HfTa2Nb4N7 in Cm, #8, +1% equibiaxial strain in (001); vdW-DF-C09; density of states within about 0.4 eV of the Fermi energy 0.372 states/eV per atom
lacunar spinel V4AlS8 in F-43m, #216; GGA-PBE; density of states within about 0.4 eV of the Fermi energy 0.406 states/eV per atom; spin polarization P close to the Fermi level -27.91 %; largest local magnetic moment (spin contribution) 1.207 μ_B
As8Se3S in P3m1; PBE+D3(BJ); density of states within about 0.4 eV of the Fermi energy 0.388 states/eV per atom
TaNbN2 in P3m1, #156, +2% axial strain along [11-20] at fixed cross-section; GGA-PBEsol; density of states within about 0.4 eV of the Fermi energy 0.201 states/eV per atom; elastic strain energy 8.167 meV atom⁻¹; uniaxial stress (+ tensile, − compressive) 12.28 GPa
V2S3Se in P-6m2, #187, +3% equibiaxial strain in (0001); r2SCAN+rVV10; density of states within about 0.4 eV of the Fermi energy 0.272 states/eV per atom; spin polarization P close to the Fermi level -7.21 %; largest local magnetic moment (spin contribution) 1.067 μ_B
In8WSSe6 in P3m1, #156; r²SCAN; density of states within about 0.4 eV of the Fermi energy 0.231 states/eV per atom
HfTi2C3 in C2/m, #12, under uniaxial strain of -2% in the [100] direction; GGA-PBE (remark: doubtful: the k-mesh, or the interpolation on it, may be too coarse); density of states within about 0.4 eV of the Fermi energy 0.160 states/eV per atom
WHfS4 in P-3m1, #164; r2SCAN+D3(BJ); density of states within about 0.4 eV of the Fermi energy 0.105 states/eV per atom
PbSi3Ge4 in P3m1, #156; GGA-PBE; density of states within about 0.4 eV of the Fermi energy 0.150 states/eV per atom
CoNi3B2 in C2, #5, -3.6% (100) biaxial strain, out-of-plane dimension fixed; GGA-PBE; density of states within about 0.4 eV of the Fermi energy 0.753 states/eV per atom; largest local magnetic moment (spin contribution) 0.000 μ_B; avg. in-plane stress (+ = tension) -26.18 GPa
chromium nitride in I4/mmm, #139, pressurized to 2.5 GPa; r²SCAN (remark: doubtful); density of states within about 0.4 eV of the Fermi energy 0.110 states/eV per atom
Ta3NbNi8 in P3m1, #156, +3% [0001]/[1-100] shear strain; AM05; density of states within about 0.4 eV of the Fermi energy 1.273 states/eV per atom
HfTaN in Pm, #6, Pm site ordering, fraction of unlike pairs = 50%; GGA-PBEsol; density of states within about 0.4 eV of the Fermi energy 0.371 states/eV per atom
LaIr3 in R-3m, #166, +1.6% (0001) biaxial strain, out-of-plane dimension fixed; GGA-PBEsol (remark: doubtful: the average over energy may be far from the value at the Fermi level itself, and can even change the other way); density of states within about 0.4 eV of the Fermi energy 0.883 states/eV per atom
Ni3S4 in Fd-3m; r²SCAN; density of states within about 0.4 eV of the Fermi energy 0.530 states/eV per atom
HfNbTi2O8 in Pmmm, #47, -2.4% equibiaxial strain in (001); r²SCAN; density of states within about 0.4 eV of the Fermi energy 0.368 states/eV per atom; elastic strain energy 26.81 meV atom⁻¹; avg. in-plane stress (+ = tension) -16.23 GPa
Nb4S5Se3 in P3m1, +3% biaxial strain in the (0001) plane, other dimensions held; GFN1-xTB (tight binding); density of states within about 0.4 eV of the Fermi energy 1.044 states/eV per atom; elastic strain energy 11.21 meV atom⁻¹; avg. in-plane stress (+ = tension) 3.159 GPa
AuIn in P3m1, -1% biaxial strain in the (0001) plane; GGA-PBE; density of states within about 0.4 eV of the Fermi energy 0.340 states/eV per atom; elastic strain energy 0.454 meV atom⁻¹; avg. in-plane stress (+ = tension) -0.391 GPa
ZrMo3N4 in P-3m1, P3m1 order with 12% unlike pairs; GGA-PBEsol; density of states within about 0.4 eV of the Fermi energy 0.392 states/eV per atom; relative energy E_rel (reference: P-3m1 ordering) 0.000 meV atom⁻¹
nickel oxide in Cmce, #64, cell parameters taken from SnO; DFT-LDA; density of states within about 0.4 eV of the Fermi energy 1.153 states/eV per atom; spin polarization P close to the Fermi level -83.30 %; largest local magnetic moment (spin contribution) 1.484 μ_B [measured: unstrained NiO (rhombohedrally distorted rocksalt, antiferromagnetic, Fm-3m): ordered moment = 1.9 μB (for Ni, 7.7 K, neutron powder diffraction)]
LuNi4P2 in P42/mnm, #136, +1.5% equibiaxial strain in (100); r²SCAN; density of states within about 0.4 eV of the Fermi energy 0.672 states/eV per atom; elastic strain energy 4.646 meV atom⁻¹; avg. in-plane stress (+ = tension) 3.979 GPa
Ti6VC2N5 in R3m, #160; GGA-PBEsol; density of states within about 0.4 eV of the Fermi energy 0.388 states/eV per atom
TaNb3O8 in Cmmm, #65, +2% equibiaxial strain in (001); GGA-PBEsol; density of states within about 0.4 eV of the Fermi energy 0.435 states/eV per atom; avg. in-plane stress (+ = tension) 8.445 GPa
Sr3Fe2O6 in I4/mmm, #139; GGA-PBE; density of states within about 0.4 eV of the Fermi energy 0.348 states/eV per atom; spin polarization P close to the Fermi level -53.75 %; largest local magnetic moment (spin contribution) 3.342 μ_B
BaFeO3 in Pm-3m, #221, collinear AFM, moments changing sign from one (111) plane to the next; GGA-PBEsol; density of states within about 0.4 eV of the Fermi energy 0.317 states/eV per atom; largest local magnetic moment (spin contribution) 2.606 μ_B; total energy with respect to the ferromagnetically initialised solution 217.4 meV per Fe atom
TiMoSe4 in P-3m1; GFN1-xTB (tight binding) (remark: doubtful: it relaxed to a cell whose proportions differ from the given one's by over 8%); density of states within about 0.4 eV of the Fermi energy 0.580 states/eV per atom
CrFePtNi in Pmm2, #25, +0.75% equibiaxial strain in (100); GGA-PBEsol; density of states within about 0.4 eV of the Fermi energy 0.970 states/eV per atom; largest local magnetic moment (spin contribution) 2.492 μ_B; elastic strain energy 2.021 meV atom⁻¹; avg. in-plane stress (+ = tension) 3.485 GPa
K4AgInH8 in Cmmm, #65; WC; density of states within about 0.4 eV of the Fermi energy 0.302 states/eV per atom
CoNi4Si10 in I4/mmm, #139, +2% (001) biaxial strain, out-of-plane dimension fixed; DFT-LDA; density of states within about 0.4 eV of the Fermi energy 0.270 states/eV per atom
TiTaCo8Cu2 in R3m, #160; GGA-PBE; density of states within about 0.4 eV of the Fermi energy 1.236 states/eV per atom; spin polarization P close to the Fermi level -47.91 %; largest local magnetic moment (spin contribution) 0.963 μ_B
CuSn2ZnO4 in P4/nmm; PBE+D3(BJ); density of states within about 0.4 eV of the Fermi energy 0.196 states/eV per atom; spin polarization P close to the Fermi level -8.30 %
Ge2SbInTe5 in P3m1, #156, -1.2% equibiaxial strain in (0001); r2SCAN+rVV10; density of states within about 0.4 eV of the Fermi energy 0.248 states/eV per atom; elastic strain energy 2.112 meV atom⁻¹; avg. in-plane stress (+ = tension) -0.865 GPa